Calculated properties

At the BLYP level, TiGeO4 (Cmmm, no. 65) shows a calculated direct band gap of 0.966 eV.

At the DSH level, PNSe (P3_2, no. 145) shows a calculated direct band gap of 3.285 eV.

At the HSE06+D3(BJ) level, dehydroxylated pyrophyllite (Al2Si4O11) (P-1) (+0.75% uniaxial strain along [010]) shows a calculated direct band gap of 6.174 eV, an energy difference ΔE with respect to the unstrained lattice of 0.374 meV atom⁻¹ and an applied uniaxial stress (σ > 0 for tension) of 1.254 GPa.

According to GGA-PBEsol, ordered LiCl0.75Br0.25 (Pm-3m, no. 221) (+1.2% biaxial strain in the (001) plane) has a calculated direct band gap of 5.824 eV.

At the r2SCAN+D3(BJ)-ATM level, RbSrCO3F (P-6m2, no. 187) (+2% biaxial strain in the (10-10) plane, other dimensions held) shows a calculated direct band gap of 4.677 eV.

According to MS-B86bl, ordered Hg0.5Zn0.5S (R3m, no. 160) (remark: doubtful: the cell isn't fully relaxed) has a calculated direct band gap of 0.461 eV.

According to HSE, CuAgGa2Se2Te2 (P1, no. 1) (on the lattice of CuAgAl2Se2Te2) has a calculated direct band gap of 1.242 eV.

At the HSE level, Ca3SeO6 (R-3) shows a calculated direct band gap of 5.119 eV.

According to TPSSh, SrBaPCl (P3m1) has a calculated direct band gap of 2.467 eV.

According to HSE, α-cristobalite silicon(IV) oxide (-1% biaxial strain in the (110) plane) has a calculated direct band gap of 7.442 eV, an energy difference ΔE with respect to the unstrained lattice of 0.438 meV atom⁻¹ and an average in-plane stress (σ_xx + σ_yy)/2 (tensile > 0) of -0.469 GPa. As measured, unstrained SiO2 (P42/mnm) has an optical gap of 8.75 eV (single crystal, 290 K, optical absorption threshold).

At the TASK level, MgTiN2 (Pmmn) shows a calculated direct band gap of 1.375 eV.

According to HSE, MgHg4STe4 (Imm2) (-2% uniaxial strain along [001]) has a calculated direct band gap of 0.349 eV, an energy difference ΔE with respect to the unstrained lattice of 0.979 meV atom⁻¹ and an applied uniaxial stress (σ > 0 for tension) of -0.472 GPa.

According to HLE17, Ca2MgSe3 (P-3m1) (on the lattice of Ca2MgS3) has a calculated direct band gap of 3.619 eV.

According to DD-RSH-CAM, NaBiSTe (R3m, no. 160) has a calculated direct band gap of 2.165 eV.

According to HSEsol, BeZn2S2Se (P3m1, no. 156) has a calculated direct band gap of 3.017 eV.

According to DD-r2SCANH, CuAu-ordered Ga0.5Al0.5N (at 6 GPa) has a calculated direct band gap of 5.043 eV.